DFT results

* trigonal MgCd2S2Se (P3m1, trigonal), -2.4% biaxial (11-20) strain at constant perpendicular cell length: PBEsol (remark: without LO-TO splitting) highest Γ-point phonon frequency 367 cm⁻¹
* tetragonal ordered Mg0.5Zn0.5O (P-4m2, tetragonal): PBEsol cell volume per atom 11.8 Å^3/atom
* monoclinic PtPd2NiSi4 (Pm, monoclinic), +1.5% (001) biaxial strain: MACE-MPA-0 (machine-learned potential) elastic strain energy 4.171 meV/atom, mean in-plane normal stress in the tension-positive convention 3.064 GPa
* rhombohedral ordered GeS0.5Te0.5 (R3m, rhombohedral): HSE06@PBE computed minimum vertical band gap 0.510 eV
* monoclinic CaGa4O7 (C2/c, monoclinic), -1% (001) biaxial strain: PBE longest Ca–neighbour distance in the first coordination sphere 2.355 Å, lattice strain perpendicular to the (001) planes 0.774 %
* Ga5SbAs6 (Pmm2): PBEsol D_calc 5.240 g/cm3, mean NN distance 2.474 Å, cell parameter a 3.999 Å, lattice constant b 12.93 Å, cell length c 5.640 Å, mean distance between the antimony site and the 4 closest atoms 2.790 Å
* tetragonal CoCuAl4 (P4/mmm, tetragonal): PBEsol cell volume per atom 15.2 Å^3/atom
* rhombohedral Cr2AlGaO6 (R3, rhombohedral): PW91 (remark: not the ground state; doubtful) hole effective mass mh* harmonically averaged over directions 5.271 m_e
* trigonal CdGe2I6 (P-3m1, trigonal), +3% (0001) biaxial strain: LDA average electron effective mass 0.27 m_e
* trigonal InGa3Sb3As (P3m1, trigonal): PET-OMat-S (machine-learned potential) cell volume per atom 30.1 Å^3/atom
* molysite (ferric chloride) (R-3, rhombohedral): LDA maximum site-projected spin moment 3.615 μ_B; vs measured: ordered moment 4.3 μB (for Fe, 4.2 K, neutron diffraction)
* CdI2-type hafnium diselenide: PBE+D3(BJ) cell volume per atom 24.2 Å^3/atom
* tetragonal NbZrCN (P4/mmm, tetragonal), uniaxially strained by -0.5% along [100]: r²SCAN (remark: doubtful: it includes the strain energy of another functional's geometry) elastic strain energy 1.716 meV/atom
* cubic SrF2 (Fm-3m), -1.6% biaxial strain in the (110) plane: PBE+D3(BJ) average electron effective mass 0.51 m_e
* lead iodide, 2D form: HSE06 ionization energy 7.06 eV
* Au2CdSiS4 (I-42m), at 4 GPa: WC (remark: doubtful: the gap is so narrow that the bands may be crossed or inverted) computed minimum vertical band gap 0.145 eV